Calculated properties

WMoSSe3 [C2/m] / rev-vdW-DF2 / volume per atom: 19.9 Å3/atom
tungsten aluminum selenide (WAlSe4) [C2/m, No. 12] / PET-MAD-S 1.6 (machine-learned potential) / volume per atom: 21.7 Å3/atom
RuRhNiAg intermetallic [Cmm2, No. 35] / DFT-HSE06 / volume per atom: 13.9 Å3/atom
BaAl2ZrO6 [R32] / DFT-r2SCAN / volume per atom: 10.8 Å3/atom
Ca2MgNi4Al3 intermetallic [P-4m2, No. 115], [001] axis strained uniaxially by +0.8% / DFT-PBEsol / volume per atom: 17.0 Å3/atom
CoNiPt2 intermetallic [P-1, No. 2] / DFT-HSE06 / volume per atom: 13.8 Å3/atom
C2 Hf1 Si1 [P6_3mc, No. 186] / SCAN / volume per atom: 13.0 Å3/atom
C7H4I2Se [P2_1/m, No. 11] / r2SCAN+D3(BJ) / volume per atom: 15.8 Å3/atom
C8H8Br4 [P2_1/c, No. 14], at 2 GPa / HSE06+D3(BJ) / volume per atom: 11.6 Å3/atom; vs expt.: C8H8Br4 (P21/c) at ambient pressure: volume 13.40 Å³/atom (173 K, diffraction)
S1 Se3 Zn4 [Pmn2_1, No. 31] / DFT-HSE06 / volume per atom: 22.3 Å3/atom
HfAu4 [I4/m] / DFT-r2SCAN / volume per atom: 17.8 Å3/atom
In2 S1 Se2 [I4_1md, No. 109], at 2 GPa / PET-OMat-S (machine-learned potential) / volume per atom: 31.8 Å3/atom
strontium iridium oxide (Sr6IrO) [P-31m, No. 162], [0001] axis strained uniaxially by +1.6% / DFT-HSE06 / volume per atom: 40.8 Å3/atom
HfS5 [Cmcm] / MACE-MPA-0+D3(BJ) (machine-learned potential) / volume per atom: 22.1 Å3/atom
NiAgCu2 intermetallic [P2/m, No. 10] / DFT (LDA) / volume per atom: 12.0 Å3/atom
Sr4TeSe3 [I4/mmm] / PET-MAD-S 1.6+D3(BJ) (machine-learned potential) / volume per atom: 31.9 Å3/atom